| compound | symmetry | case | functional | remark | intrinsic resistivity at 300 K [micro-ohm cm] | measured |
|---|---|---|---|---|---|---|
| MgSc2In | Cmcm | - | GGA-PBEsol | - | 25.8 | - |
| LiRu2B2 | P4/mbm | - | GGA-PBEsol | - | 38.1 | - |
| CdAgCu | I4mm | - | r²SCAN | - | 4.7 | - |
| TiNbSiC | P-3m1 | - | r²SCAN | - | 22.3 | - |
| Ni2Ga2Ge | P-3m1 | - | r²SCAN | - | 13.5 | - |
| YRhPt | Imma | - | GGA-PBEsol | - | 36.7 | - |
| HfTiMoNi | P4mm | on the lattice of HfTiMoPd | GGA-PBEsol | - | 29.3 | - |
| Ru3Ir2Ag | P3m1 | - | r²SCAN | - | 15.9 | - |
| BaCu2Al | P63/mmc | - | GGA-PBEsol | - | 22.1 | - |
| VIr7 | Fm-3m | - | r²SCAN | - | 9.0 | - |
| Ba2Pd3P | Pmm2 | - | r²SCAN | - | 79.7 | - |
| CaCu3 | R-3m | - | r²SCAN | - | 9.0 | - |
| Hf3Ge | Pm-3m | - | GGA-PBEsol | - | 36.3 | Hf3Ge (P42/n): resistivity = 150 μΩ cm (polycrystal, 293 K, four-probe) |
| NbWCN | Pmn21 | - | r²SCAN | doubtful | 22.1 | - |
| BaAgAl6 | P4/mmm | - | r²SCAN | - | 20.1 | - |
| beta-Sn | I41/amd | +1.2% biaxial strain in the (100) plane | r²SCAN | - | 12.4 | unstrained Sn (I41/amd): resistivity = 11.5 μΩ cm (polycrystal, 273 K, handbook value) |
| Hf4InB2P | P-6m2 | on the lattice of Nb4InB2P | r²SCAN | - | 36.5 | - |
| TiPdNiAu | I-4m2 | - | r²SCAN | - | 11.1 | - |
| YRuIn5 | P4/mmm | - | r²SCAN | - | 19.2 | - |
| ZnPtAs | F-43m | - | r²SCAN | doubtful: two programs disagree under PBEsol | 35.7 | - |
| LuAlSi | Cmcm | - | r²SCAN | - | 14.4 | - |
| MgAgCu2 | I-4m2 | - | r²SCAN | - | 3.8 | - |
| Nb2IrPd | P4/mmm | - | r²SCAN | doubtful | 20.4 | - |
| YTiSb | P4/nmm | - | GGA-PBEsol | - | 43.5 | - |